When Hf4PtZn [C2/m, no. 12] is calculated with PBE, the average volume per atom is 19.7 A^3/atom.

When Sr2ZrHfO6 [P4/mmm] (at 16 GPa) is calculated with r2SCAN, the average volume per atom is 13.0 A^3/atom.

We ran MACE-MPA-0 (machine-learned potential) on ordered Ba0.5Sr0.5Zr0.5Ti0.5O3 [Pmm2, no. 25] (under biaxial strain of +4.5% in the (001) plane) and found that its average volume per atom is 14.9 A^3/atom.

When orthorhombic CaTiO3 [Pnma] (+2% biaxial strain in the (001) plane) is calculated with PBEsol, the average volume per atom is 11.3 A^3/atom. When unstrained CaTiO3 (Pnma) is measured, the volume is 11.17 Å³/atom (diffraction).

When WPt3SSe7 [P3m1, no. 156] is calculated with rev-vdW-DF2, the average volume per atom is 20.9 A^3/atom.

We ran PBEsol on Ga2AlN3 [Cmc21] (-1.6% biaxial strain in the (001) plane) and found that its average volume per atom is 10.8 A^3/atom.

When CdZrO2Br2 [P4mm, no. 99] is calculated with PBE+D3(BJ), the average volume per atom is 19.0 A^3/atom.

We ran EAM (force field) on W2Mo [Fmmm, no. 69] ([010] axis strained uniaxially by +1.5%) and found that its average volume per atom is 15.9 A^3/atom.